Compound; Space group; System; Functional; Remark; Result; observed
Na2BaS2; P-3m1; -; DD-r2SCANH; -; calculated smallest direct gap 4.973 eV; -
HfTa2Pt2S10; #12; -0.75% biaxial strain in the (100) plane; r2SCAN+D3(BJ); -; volume 19.9 Å³/atom; -
Ag3PdNi; #10; -; HSE06 hybrid DFT; -; "density of states within about 0.4 eV of the Fermi level 0.253 states/eV per atom; largest spin moment on one atom 1.037 μB"; -
t-hafnium oxide; -; -; MACE-MPA-0 (machine-learned potential); -; volume 11.3 Å³/atom; HfO2 (P21/c): volume = 11.53 Å³/atom (diffraction)
MgLu3O; #221; -; HSE06 hybrid DFT; -; bulk modulus 76 GPa; -
Li2HgBr4; I-42m; -; DFT (PBEsol); -; static permittivity 6.6; -
Ta2ZrMoC4; #47; -; DFT (PBEsol); without LO-TO splitting; top optical phonon 663 cm-1; -
ordered Hg0.8Cd0.2S; #160; -; PET-MAD-S 1.6 (machine-learned potential); -; bulk modulus 55 GPa; -